Computed values

SnSe$_2$O$_6$ (P2$_1$/c, #14)
functional: r²SCAN
formation enthalpy: -1.14 eV per atom

Ge$_3$C (Imm2, #44)
functional: r²SCAN
D(E) averaged from about 0.2 eV below to about 0.2 eV above E$_F$: 0.191 states/eV per atom

In$_2$NAs (P3m1, #156), (10-10) in-plane biaxial strain of -1.5%
functional: r²SCAN
remark: doubtful
resistivity ρ at 300 K: 68.4 μΩ·cm

Sc2GaP (R-3m)
functional: HSE06
calculated band gap: 0.00 eV

GeC (P-6m2), -3% biaxial strain in the (0001) plane
functional: r²SCAN
remark: without LO-TO splitting
highest optical phonon frequency at Γ: 942 cm⁻¹

MgTaSb (P4/nmm)
functional: r²SCAN
D(E) averaged from about 0.2 eV below to about 0.2 eV above E$_F$: 0.621 states/eV per atom
direction-averaged ω$_p$: 2.399 eV
unscreened plasma energy in the basal plane: 2.721 eV
bare c-axis plasma frequency ω$_p$,c: 1.569 eV
orientationally averaged ρλ figure of merit: 24.28 10⁻¹⁶ Ω m²
in-plane ρ$_0$ × λ (⊥ c): 19.30 10⁻¹⁶ Ω m²

InGaSe$_2$ (P3m1, #156), at p = 1 GPa
functional: PET-MAD-S 1.6+D3(BJ) (machine-learned potential)
lowest zone-center optical phonon frequency (negative if imaginary): 22.61 cm⁻¹

CaY$_4$ (I4/m, #87)
functional: HSE06
remark: doubtful: it includes the strain energy of another functional's geometry
formation enthalpy: 0.14 eV per atom

InB$_4$P$_2$Sb$_3$ (R3m, #160), at p = 4 GPa
functional: r²SCAN
remark: without LO-TO splitting
highest optical phonon frequency at Γ: 748 cm⁻¹

AlNiP (P-6m2, #187), using the MgNiP cell parameters
functional: WC
D(E) averaged from about 0.2 eV below to about 0.2 eV above E$_F$: 0.444 states/eV per atom
⟨v$_F$⟩: 7.226 10⁵ m/s
maximum site-projected spin moment: 0.000 μB

In2SeI4 (I4/mmm)
functional: LDA
mean atomic volume: 36.0 A^3/atom

Al2GaInSb4 (P-42m)
functional: OFR2
mean atomic volume: 30.1 A^3/atom

Zr$_3$GeO$_8$ (P-43m, #215)
functional: HSE06
electron effective mass m*: 2.14 mₑ

AcScTeO$_6$ (P312, #149), uniaxially strained by +1% along [0001]
functional: HSE06
calculated band gap: 4.88 eV

InAlSb$_2$ (R3m, #160)
functional: PET-OMAD-S (machine-learned potential)
mean atomic volume: 31.8 A^3/atom

Hf$_3$Pb (Cmcm, #63)
functional: r²SCAN
D(E) averaged from about 0.2 eV below to about 0.2 eV above E$_F$: 0.737 states/eV per atom

Ga2Al2As3Sb (Cmm2), +1% uniaxial strain along [010]
functional: HSE06
longest Sb–neighbour distance in the first coordination sphere: 2.612 Å
⟨ε$_⊥$⟩: -0.233 %

YSbO3 (R3m)
functional: PET-OMat-S (machine-learned potential)
remark: without LO-TO splitting
highest optical phonon frequency at Γ: 643 cm⁻¹

Zr2WAu (Fm-3m)
functional: GGA-PBEsol
formation enthalpy: -0.18 eV per atom

Ni3AgN (Pm-3m), ε_biax = +3% in the (001) plane, all other strains zero
functional: PBEsol+DMFT
long-time d-shell moment in the paramagnet (maximum over sites): 0.366 μB
max. instantaneous d moment: 1.070 μB
ratio of the quasiparticle effective mass to the band mass: 2.096

BaAl2O4 (P6322), +3% uniaxial strain along [0001]
functional: v2-sregTM
calculated lowest direct band-gap energy E$_{dir}$: 4.000 eV
expt.: BaAl2O4 (P63): optical gap 6.5 eV (roughly, at 10 K, by ultraviolet excitation spectroscopy, on a powder)

Rb$_2$TeCl$_6$ (rubidium hexachlorotellurate) (I4/m, #87)
functional: LDA
bulk modulus B$_0$: 22 GPa

CdIn$_2$SiN$_4$ (I-42m, #121), at p = 15 GPa
functional: evGW@r²SCAN
calculated band gap: 2.15 eV

TiAl$_2$Si (I4/mmm, #139)
functional: GGA-PBEsol
Debye temperature from elastic constants: 666.1 K